DFT results

When tetragonal Cu₂CrS₄ (space group P4̄2m) (+2% biaxial strain in the (001) plane) is calculated with LDA (remark: without LO-TO splitting), the highest phonon wavenumber at q = 0 (without LO–TO splitting) is 488 cm⁻¹.
When rhombohedral Ca₂Co₃Au (space group R3̄m) (+2% biaxial strain in the (10-10) plane, other dimensions held) is calculated with CHGNet 0.3.0 (machine-learned potential) (remark: without LO-TO splitting), the highest phonon wavenumber at q = 0 (without LO–TO splitting) is 209 cm⁻¹.
When tetragonal Sr₂MnSnO₆ (space group I4/m) (-2.4% biaxial strain in the (001) plane) is calculated with PET-OMat-S (machine-learned potential) (remark: without LO-TO splitting), the highest phonon wavenumber at q = 0 (without LO–TO splitting) is 739 cm⁻¹.
When hexagonal TaMoInC (space group P6̄m2) is calculated with PBEsol (remark: without LO-TO splitting), the highest phonon wavenumber at q = 0 (without LO–TO splitting) is 679 cm⁻¹.
We ran HSE06 on antifluorite Li2Te (space group Fm-3m) (remark: without LO-TO splitting) and found that its highest phonon wavenumber at q = 0 (without LO–TO splitting) is 302 cm⁻¹.
We ran rVV10 on trigonal TiPtS₂Se₂ (space group P3m1) (-2% uniaxial strain along [1-100]) (remark: without LO-TO splitting) and found that its highest phonon wavenumber at q = 0 (without LO–TO splitting) is 317 cm⁻¹.
We ran PBEsol on hexagonal WTaTiC₃ (space group P6̄) (remark: without LO-TO splitting) and found that its highest phonon wavenumber at q = 0 (without LO–TO splitting) is 675 cm⁻¹.
When beta-cristobalite silicon dioxide (space group I4̄2d) (+2.4% shear strain between [110] and [001]) is calculated with r2SCAN (remark: without LO-TO splitting), the highest phonon wavenumber at q = 0 (without LO–TO splitting) is 1138 cm⁻¹. As measured, unstrained SiO2 (rutile (stishovite), P42/mnm) has a highest zone-centre phonon of 967 cm⁻¹ (Raman scattering).
When cubic Rb₃AlH₆ (space group Fm3̄m) is calculated with PET-OMat-S (machine-learned potential) (remark: without LO-TO splitting), the highest phonon wavenumber at q = 0 (without LO–TO splitting) is 1513 cm⁻¹.
We ran rVV10 on 1T-vanadium diselenide (space group P3̄m1) (+4.5% shear strain between [1-100] and [11-20]) (remark: without LO-TO splitting) and found that its highest phonon wavenumber at q = 0 (without LO–TO splitting) is 308 cm⁻¹.
When WC-type ruthenium monoboride (+2% biaxial strain in the (10-10) plane, other dimensions held) is calculated with PET-OMAD-S (machine-learned potential) (remark: without LO-TO splitting), the highest phonon wavenumber at q = 0 (without LO–TO splitting) is 526 cm⁻¹.
When Zr3WIn2C2 (space group P3m1) is calculated with PET-MAD-S 1.6 (machine-learned potential) (remark: without LO-TO splitting), the highest phonon wavenumber at q = 0 (without LO–TO splitting) is 599 cm⁻¹.
When RbBa2O6At (space group R-3) is calculated with r2SCAN (remark: without LO-TO splitting), the highest phonon wavenumber at q = 0 (without LO–TO splitting) is 649 cm⁻¹.
We ran r2SCAN on CsCl-type ruthenium monosilicide (-2.4% uniaxial strain along [111]) (remark: without LO-TO splitting) and found that its highest phonon wavenumber at q = 0 (without LO–TO splitting) is 299 cm⁻¹.
When rhombohedral Sb₂S₂Te (space group R3m) is calculated with rev-vdW-DF2 (remark: without LO-TO splitting), the highest phonon wavenumber at q = 0 (without LO–TO splitting) is 242 cm⁻¹.
When Co2NiAl3 (space group C2/m) (-4.5% biaxial strain in the (001) plane) is calculated with PBEsol (remark: without LO-TO splitting), the highest phonon wavenumber at q = 0 (without LO–TO splitting) is 457 cm⁻¹.
We ran HSE06 on cubic MgZrIrTl (space group F4̄3m) (remark: without LO-TO splitting) and found that its highest phonon wavenumber at q = 0 (without LO–TO splitting) is 284 cm⁻¹.
When Ga3Al2PAs4 (space group R3m) (-2.4% uniaxial strain along [11-20]) is calculated with PBEsol (remark: without LO-TO splitting), the highest phonon wavenumber at q = 0 (without LO–TO splitting) is 381 cm⁻¹.
When rhombohedral ScInAl₂N₄ (space group R3m) is calculated with GAM (remark: without LO-TO splitting), the highest phonon wavenumber at q = 0 (without LO–TO splitting) is 663 cm⁻¹.
When B20 nickel monosilicide (space group P2₁3) is calculated with MACE-MPA-0 (machine-learned potential) (remark: without LO-TO splitting), the highest phonon wavenumber at q = 0 (without LO–TO splitting) is 359 cm⁻¹. In the lab, NiSi (Pnma) shows a highest zone-centre phonon of 398 cm⁻¹ (film, Raman scattering at room temperature).
When tetragonal MgCu₂GeO₄ (space group I4̄) is calculated with MACE-MPA-0 (machine-learned potential) (remark: without LO-TO splitting), the highest phonon wavenumber at q = 0 (without LO–TO splitting) is 648 cm⁻¹.
When tetragonal LiCuSc₂Se₄ (space group I4̄2m) (+3.6% shear strain between [100] and [001]) is calculated with r2SCAN (remark: without LO-TO splitting), the highest phonon wavenumber at q = 0 (without LO–TO splitting) is 318 cm⁻¹.
When In4GaAs5 (space group Imm2) (-1% uniaxial strain along [100]) is calculated with PBEsol (remark: without LO-TO splitting), the highest phonon wavenumber at q = 0 (without LO–TO splitting) is 244 cm⁻¹. In experiments on unstrained In0.8Ga0.2As (alloy, F-43m), the highest zone-centre phonon is 250 cm⁻¹ (far-infrared reflectivity).
We ran rVV10 on tetragonal C₂HgN₂ (space group I4̄2d) (at 1.5 GPa) (remark: without LO-TO splitting) and found that its highest phonon wavenumber at q = 0 (without LO–TO splitting) is 2199 cm⁻¹. Experiment gives C2HgN2 (I-42d) at ambient pressure a highest zone-centre phonon of 2194 cm⁻¹ (infrared spectroscopy).
We ran SevenNet-l3i5 (machine-learned potential) on rhombohedral Mg₂RuGa₃ (space group R3̄m) (-2% biaxial strain in the (0001) plane) (remark: without LO-TO splitting) and found that its highest phonon wavenumber at q = 0 (without LO–TO splitting) is 314 cm⁻¹.
When VS2 (space group R3m) (-1.2% uniaxial strain along [1-100]) is calculated with rVV10 (remark: without LO-TO splitting), the highest phonon wavenumber at q = 0 (without LO–TO splitting) is 396 cm⁻¹. As measured, unstrained VS2 (P-3m1) has a highest zone-centre phonon of 390 cm⁻¹ (powder, 5 K, far-infrared absorption in a CsI pellet).
When monoclinic In₇Sn₃ (space group C2/m) is calculated with PBEsol (remark: without LO-TO splitting), the highest phonon wavenumber at q = 0 (without LO–TO splitting) is 113 cm⁻¹.
We ran r2SCAN on NaScBi2O6 (space group R3) (-3% biaxial strain in the (0001) plane) (remark: without LO-TO splitting) and found that its highest phonon wavenumber at q = 0 (without LO–TO splitting) is 595 cm⁻¹.
When orthorhombic ZrRuAuZn (space group Pmmm) is calculated with SevenNet-l3i5 (machine-learned potential) (remark: without LO-TO splitting), the highest phonon wavenumber at q = 0 (without LO–TO splitting) is 187 cm⁻¹.
When LaRu2GeP (space group I4mm) (+2% biaxial strain in the (001) plane) is calculated with r2SCAN (remark: without LO-TO splitting), the highest phonon wavenumber at q = 0 (without LO–TO splitting) is 330 cm⁻¹.
When monoclinic TiNb₄ (space group C2/m) is calculated with PBEsol (remark: without LO-TO splitting), the highest phonon wavenumber at q = 0 (without LO–TO splitting) is 191 cm⁻¹.
When orthorhombic barium bromoiodide (BaIBr) (space group Pnma) is calculated with r2SCAN+D3(BJ) (remark: without LO-TO splitting), the highest phonon wavenumber at q = 0 (without LO–TO splitting) is 125 cm⁻¹.